Computed values

Calculations on BeGeN2 (Pna21) with r²SCAN+rVV10 yield a volume per atom of 9.2 Å3/atom. With r²SCAN+rVV10+SOC, we obtain for SrRhZn (P4/nmm, tetragonal) a volume per atom of 23.1 Å3/atom. With DFT (r2SCAN), we obtain for CuSbTe (Pnma, orthorhombic) a volume per atom of 28.4 Å3/atom. With DFT (PBEsol), we obtain for La3AgAu (Cmcm, orthorhombic) a volume per atom of 27.1 Å3/atom. Calculations on NaTlO2 (I4_1/amd, tetragonal) with SevenNet-l3i5+D3(BJ) (machine-learned potential) yield a volume per atom of 13.6 Å3/atom. With SevenNet-0 (machine-learned potential), we obtain for MgCu2Zn4 (R-3m, rhombohedral) a volume per atom of 14.5 Å3/atom. With DFT (r2SCAN), we obtain for BaCaO2 (P4/mmm) a volume per atom of 18.0 Å3/atom. Calculations on AgF2 (Pbcn) with DFT (r2SCAN) yield a volume per atom of 13.8 Å3/atom. In experiments on AgF2 (Pbca), the volume is 13.80 Å³/atom (diffraction).